Calculated properties

formula  space group  system  theory  result  experiment
zincblende ZnTe  -  +1% uniaxial strain along [111]  PBE+D3  volume per atom 29 Å3/atom  unstrained ZnTe (F-43m): volume 28.22 Å³/atom (diffraction)
GaB2N2P  I-4m2  -  MACE-MPA-0 (machine-learned potential)  B0 168 GPa  -
wurtzite AlN  -  at 4.5 GPa  mBJ  conduction-band effective mass 0.35 m₀  -
diamond (C)  -  at 20 GPa  DFT-PBEsol  cell parameter a 3.505 angstrom; density 3.705 g/cm^3; mean NN distance 1.518 angstrom; min. C–1NN distance 1.518 angstrom; d_max from C to its first coordination shell 1.518 angstrom; volumetric strain -4.043 %  C (diamond, Fd-3m) at ambient pressure: a = 3.57 Å (experimental reference value), density 3.52 g/cm³ (300 K)